Computed values

Compound & Space group & Case & Functional & Volume per atom [Å³ per atom] & lab value \\
\hline
In3Ga2Al2Sb7 & I-4m2 & - & DFT-PBEsol & 31.2 & - \\
Sn2C3Si3 & Cmm2 & - & DFT (LDA) & 15.1 & - \\
TaTiSi2C4 & P3m1 & - & BLYP & 12.6 & - \\
TiCaF$_6$ & Fm$\bar{3}$m, no. 225 & -1% uniaxial strain along [110] & DFT (LDA) & 16.7 & unstrained TiCaF6 (R-3m): volume 16.99 Å³/atom (diffraction) \\
Sc$_2$SbTe & R$\bar{3}$m, no. 166 & - & PET-OMat-S (machine-learned potential) & 25.6 & - \\
Fr2K2OBr2 & I4/mmm & - & rSCAN & 36.9 & - \\
LiSr & P4/mmm, no. 123 & - & DFT-PBEsol & 36.7 & - \\
B$_3$As$_2$Sb & Imm2, no. 44 & - & PET-OMat-S (machine-learned potential) & 15.4 & - \\
AgSbS & C2/m, no. 12 & at 3 GPa & revTPSS & 21.6 & - \\
LaTaO4 & I41/a & +3.6% biaxial strain in the (001) plane & PET-OMat-S (machine-learned potential) & 15.0 & unstrained LaTaO4 (Cmc21): volume 13.63 Å³/atom (diffraction) \\
Co$_3$Mo & I4/mmm, no. 139 & - & DFT-PBEsol & 11.2 & Co3Mo (P63/mmc): volume 11.69 Å³/atom (diffraction) \\
Pd$_2$ScMg$_2$ & C2/m, no. 12 & +1.6% uniaxial strain along [001] & WC & 17.3 & - \\
La2YRh3C6 & C2 & - & DFT-r2SCAN & 14.5 & - \\
SrCu2O3 & Pmmn & -1% uniaxial strain along [001] & DFT-PBEsol & 12.9 & - \\
Cu$_3$AsS$_4$ & P$\bar{4}$3m, no. 215 & +2.4% biaxial strain in the (001) plane & DFT-r2SCAN & 18.5 & unstrained Cu3AsS4 (Pmn21): volume 18.27 Å³/atom (diffraction) \\
CoMo$_2$Nb$_3$ & P4/mmm, no. 123 & - & DFT-PBEsol & 15.5 & - \\
ordered Ge$_{0.5}$Sn$_{2.5}$C & Pmm2, no. 25 & - & DFT-r2SCAN & 23.2 & - \\
TiSe$_2$ & Pbca, no. 61 & - & DFT-HSE06 & 20.0 & TiSe2 (P-3m1): volume 21.80 Å³/atom (diffraction) \\
L12 Cu$_3$Pt & - & +2% uniaxial strain along [110] & BLYP & 13.7 & - \\
Y2In2AlN5 & R-3m & - & AM05 & 12.4 & - \\
spinel Ni$_2$GeO$_4$ & - & at 12 GPa & DFT-HSE06 & 9.5 & - \\
La3Y2LuSb3P3 & Cm & - & DFT-PBEsol & 27.1 & - \\
Hg3As2Br2 & P-1 & - & r2SCAN+D3(BJ)-ATM+SOC & 30.1 & - \\
NiLaCa$_2$Sr & P4/mmm, no. 123 & - & vdW-DF-cx & 34.9 & - \\